Relaxed structures from a DFT study of Ba on Dy's site in Dy2O3 (Ia-3)

They can include metastable forms and reference structures, such as a clean host or a free molecule. Learned potentials proposed many of the starting structures, and made any amorphous part.

A periodic cell (BaDy31O48, net moment 1 μB), relaxed in DD-RSH-CAM:
80
Lattice="0 0 -10.5989 0 10.5989 0 10.5989 0 0" pbc="T T T"
Ba 10.593 0.005 -10.592
Dy 0.003 5.297 -10.596
Dy 7.928 7.604 -10.561
Dy 2.789 8.19 -10.448
O 3.766 1.356 -9.555
O 6.781 3.922 -9.552
O 1.509 6.615 -9.539
O 8.963 9.129 -9.368
O 9.391 1.608 -9.158
O 1.043 3.767 -9.242
O 6.324 6.768 -9.214
O 4.344 9.101 -9.194
O 6.63 1.041 -9.11
O 3.935 4.251 -9.112
O 9.22 6.291 -9.105
O 1.485 9.347 -8.97
Dy 5.285 2.64 -8.294
Dy 10.57 7.906 -8.237
Dy 2.315 5.265 -7.952
Dy 7.602 5.275 -7.95
Dy 8.245 0.017 -7.918
Dy 3.002 10.575 -7.928
Dy 10.572 2.647 -7.612
Dy 5.332 7.934 -7.577
O 1.363 1.03 -6.827
O 9.217 4.247 -6.788
O 3.93 6.337 -6.8
O 6.671 9.549 -6.766
O 4.259 1.49 -6.675
O 6.336 3.788 -6.667
O 1.052 6.766 -6.659
O 9.565 9.095 -6.616
O 1.488 3.917 -6.357
O 9.108 1.368 -6.295
O 6.813 6.66 -6.332
O 3.818 9.218 -6.32
Dy -0.001 0.004 -5.295
Dy 5.315 0.005 -5.311
Dy 2.652 2.323 -5.342
Dy 7.949 2.993 -5.288
Dy 0.002 5.274 -5.322
Dy 5.301 5.295 -5.302
Dy 2.657 7.596 -5.309
Dy 7.942 8.297 -5.292
O 6.78 1.383 -4.266
O 3.797 3.933 -4.268
O 9.102 6.661 -4.271
O 1.502 9.209 -4.208
O 1.066 1.512 -3.986
O 9.55 3.829 -3.939
O 4.258 6.799 -3.929
O 6.333 9.107 -3.928
O 3.952 1.065 -3.838
O 6.674 4.269 -3.796
O 1.375 6.319 -3.832
O 9.23 9.54 -3.774
Dy 10.559 7.874 -3.085
Dy 5.301 2.668 -3.003
Dy 7.594 0.03 -2.663
Dy 2.405 0.067 -2.727
Dy 3 5.304 -2.653
Dy 8.286 5.309 -2.643
Dy 0.024 2.69 -2.361
Dy 5.31 7.947 -2.31
O 9.14 1.225 -1.654
O 1.377 4.305 -1.499
O 6.676 6.348 -1.498
O 3.892 9.508 -1.475
O 6.288 1.495 -1.382
O 4.265 3.815 -1.389
O 9.576 6.87 -1.365
O 1.268 8.896 -1.445
O 1.646 1.46 -1.24
O 9.099 3.981 -1.051
O 3.838 6.647 -1.039
O 6.802 9.236 -1.049
Dy 5.297 0.013 -0.003
Dy 7.922 2.348 -0.037
Dy 2.66 3.001 -0.027
Dy 5.319 5.276 -0.007

A periodic cell (BaDy31O48, charge -1), relaxed in DD-RSH-CAM with forces of up to 0.13 eV/Å left:
80
Lattice="0 0 -10.5989 0 10.5989 0 10.5989 0 0" pbc="T T T"
Ba 0.01 0.008 -10.586
Dy 5.299 0 -10.592
Dy 0.001 5.299 -10.593
Dy 5.303 5.3 -10.593
Dy 7.944 7.605 -10.56
Dy 2.682 8.24 -10.562
O 3.766 1.36 -9.547
O 6.769 3.931 -9.547
O 1.503 6.619 -9.545
O 8.952 9.138 -9.358
O 1.047 3.765 -9.233
O 6.339 6.774 -9.208
O 4.313 9.098 -9.214
O 6.622 1.047 -9.093
O 9.361 1.654 -9.127
O 3.931 4.254 -9.102
O 9.221 6.288 -9.092
O 1.469 9.359 -8.939
Dy 5.279 2.639 -8.285
Dy 10.569 7.918 -8.237
Dy 2.31 5.276 -7.953
Dy 8.243 0.031 -7.912
Dy 7.601 5.277 -7.942
Dy 3 10.565 -7.931
Dy 10.567 2.66 -7.596
Dy 5.324 7.947 -7.593
O 1.362 1.046 -6.829
O 9.215 4.264 -6.765
O 3.936 6.335 -6.804
O 6.67 9.553 -6.761
O 4.256 1.491 -6.664
O 6.337 3.789 -6.658
O 1.048 6.767 -6.662
O 9.553 9.098 -6.615
O 9.101 1.379 -6.281
O 1.492 3.928 -6.339
O 6.811 6.663 -6.329
O 3.829 9.213 -6.328
Dy 0.003 0 -5.293
Dy 5.301 -0.001 -5.293
Dy 2.642 2.306 -5.315
Dy 7.949 2.998 -5.271
Dy 0.002 5.3 -5.292
Dy 5.301 5.299 -5.294
Dy 2.654 7.599 -5.314
Dy 7.961 8.291 -5.271
O 6.774 1.384 -4.256
O 3.792 3.934 -4.257
O 1.502 9.219 -4.304
O 9.11 6.67 -4.247
O 1.049 1.502 -3.973
O 9.555 3.832 -3.925
O 4.266 6.808 -3.929
O 6.348 9.108 -3.922
O 3.934 1.046 -3.826
O 6.666 4.264 -3.785
O 1.387 6.336 -3.819
O 9.24 9.552 -3.762
Dy 5.281 2.651 -2.993
Dy 0.035 7.94 -2.988
Dy 7.607 0.033 -2.651
Dy 2.359 10.568 -2.676
Dy 3.001 5.322 -2.645
Dy 8.293 5.321 -2.632
Dy 0.032 2.679 -2.351
Dy 5.322 7.959 -2.303
O 9.139 1.234 -1.642
O 1.381 4.311 -1.494
O 6.672 6.347 -1.485
O 1.237 8.951 -1.456
O 3.979 9.551 -1.495
O 6.289 1.498 -1.373
O 4.266 3.827 -1.379
O 9.555 6.831 -1.354
O 1.656 1.466 -1.234
O 9.1 3.977 -1.042
O 3.834 6.667 -1.039
O 6.832 9.239 -1.039
Dy 7.919 2.357 -0.027
Dy 2.663 2.997 -0.028

A periodic cell (BaDy31O48, net moment 1 μB), relaxed in HSE06 with forces of up to 0.14 eV/Å left:
80
Lattice="0 0 -10.5989 0 10.5989 0 10.5989 0 0" pbc="T T T"
Dy 5.295 0.014 -10.595
Dy 0.002 5.298 -10.595
Dy 7.924 7.6 -10.559
Dy 2.772 8.184 -10.451
O 3.762 1.354 -9.556
O 6.784 3.92 -9.553
O 1.507 6.608 -9.536
O 8.947 9.12 -9.36
O 9.394 1.604 -9.165
O 1.041 3.764 -9.242
O 6.321 6.767 -9.211
O 4.345 9.099 -9.197
O 6.627 1.036 -9.11
O 3.935 4.251 -9.107
O 9.218 6.287 -9.102
O 1.481 9.342 -8.956
Dy 5.285 2.64 -8.295
Dy 10.566 7.903 -8.232
Dy 8.245 0.014 -7.917
Dy 2.314 5.266 -7.95
Dy 7.602 5.274 -7.949
Dy 2.999 10.571 -7.928
Dy 10.573 2.648 -7.613
Dy 5.332 7.934 -7.577
O 1.36 1.032 -6.831
O 9.22 4.249 -6.791
O 3.935 6.333 -6.803
O 6.671 9.55 -6.764
O 4.26 1.492 -6.674
O 6.334 3.784 -6.665
O 1.052 6.766 -6.657
O 9.562 9.093 -6.612
O 1.49 3.917 -6.354
O 9.103 1.37 -6.297
O 6.818 6.658 -6.328
O 3.818 9.217 -6.319
Dy 5.312 0.002 -5.309
Dy 10.594 0.007 -5.299
Dy 2.652 2.323 -5.342
Dy 7.951 2.996 -5.287
Dy 0.003 5.28 -5.318
Dy 5.303 5.294 -5.302
Dy 2.659 7.594 -5.312
Dy 7.947 8.295 -5.284
O 6.781 1.383 -4.269
O 3.795 3.934 -4.27
O 9.11 6.667 -4.264
O 1.509 9.219 -4.232
O 1.058 1.52 -3.991
O 9.552 3.83 -3.941
O 4.263 6.8 -3.932
O 6.33 9.102 -3.927
O 3.951 1.062 -3.833
O 6.676 4.272 -3.791
O 1.38 6.319 -3.832
O 9.236 9.547 -3.765
Dy 10.589 7.892 -3.069
Dy 5.299 2.67 -3.005
Dy 7.589 0.029 -2.664
Dy 2.389 0.067 -2.734
Dy 3.001 5.307 -2.651
Dy 8.292 5.316 -2.646
Dy 0.024 2.698 -2.36
Dy 5.313 7.937 -2.31
O 9.132 1.234 -1.667
O 1.376 4.312 -1.5
O 6.677 6.343 -1.501
O 1.311 8.896 -1.452
O 3.885 9.51 -1.484
O 6.28 1.497 -1.38
O 4.268 3.814 -1.388
O 9.582 6.883 -1.358
O 1.648 1.466 -1.244
O 9.093 3.987 -1.049
O 3.84 6.645 -1.034
O 6.795 9.237 -1.046
Dy 7.92 2.347 -0.043
Dy 2.659 3.001 -0.03
Dy 5.317 5.276 -0.005
Ba 10.588 10.572 -0.019

A periodic cell (BaDy31O48, net moment 1 μB), relaxed in DD-RSH-CAM with forces of up to 0.10 eV/Å left:
80
Lattice="0 0 -10.5989 0 10.5989 0 10.5989 0 0" pbc="T T T"
Ba 0.013 0.019 -10.572
Dy 5.289 0.024 -10.597
Dy 0.002 5.311 -10.592
Dy 7.924 7.619 -10.557
Dy 2.802 8.188 -10.43
O 3.76 1.367 -9.546
O 6.781 3.928 -9.542
O 1.504 6.618 -9.527
O 8.966 9.14 -9.364
O 1.04 3.773 -9.238
O 6.321 6.777 -9.208
O 4.355 9.118 -9.18
O 6.623 1.049 -9.105
O 9.386 1.62 -9.146
O 3.933 4.26 -9.106
O 9.213 6.3 -9.102
O 1.494 9.343 -8.952
Dy 5.283 2.652 -8.287
Dy 10.568 7.909 -8.231
Dy 8.241 0.025 -7.915
Dy 2.313 5.272 -7.944
Dy 7.598 5.286 -7.944
Dy 3.005 10.582 -7.917
Dy 10.568 2.655 -7.602
Dy 5.332 7.943 -7.569
O 1.361 1.038 -6.822
O 9.214 4.256 -6.784
O 3.928 6.348 -6.794
O 6.671 9.556 -6.753
O 4.257 1.5 -6.664
O 6.333 3.797 -6.658
O 1.049 6.77 -6.65
O 9.559 9.101 -6.611
O 1.487 3.924 -6.351
O 9.102 1.376 -6.291
O 6.811 6.67 -6.323
O 3.82 9.226 -6.307
Dy 5.315 0.013 -5.301
Dy 10.593 0.012 -5.292
Dy 2.647 2.333 -5.333
Dy 7.947 3 -5.283
Dy 0.001 5.278 -5.315
Dy 5.297 5.304 -5.297
Dy 2.653 7.604 -5.304
Dy 7.94 8.306 -5.283
O 6.779 1.392 -4.257
O 3.795 3.94 -4.261
O 9.101 6.666 -4.264
O 1.496 9.221 -4.208
O 1.06 1.52 -3.983
O 9.546 3.834 -3.934
O 4.255 6.809 -3.92
O 6.329 9.116 -3.917
O 3.946 1.067 -3.824
O 6.671 4.279 -3.789
O 1.374 6.324 -3.83
O 9.224 9.55 -3.77
Dy 10.557 7.883 -3.084
Dy 5.298 2.677 -2.997
Dy 7.593 0.038 -2.652
Dy 2.398 0.071 -2.725
Dy 2.995 5.313 -2.646
Dy 8.282 5.314 -2.639
Dy 0.02 2.697 -2.357
Dy 5.304 7.957 -2.298
O 9.142 1.228 -1.638
O 1.373 4.312 -1.494
O 6.679 6.356 -1.492
O 3.87 9.506 -1.461
O 6.284 1.505 -1.375
O 4.265 3.824 -1.385
O 9.577 6.89 -1.357
O 1.275 8.849 -1.425
O 1.653 1.47 -1.243
O 9.095 3.99 -1.046
O 3.842 6.646 -1.029
O 6.79 9.249 -1.04
Dy 7.919 2.352 -0.028
Dy 2.662 3.013 -0.023
Dy 5.321 5.283 -0.002
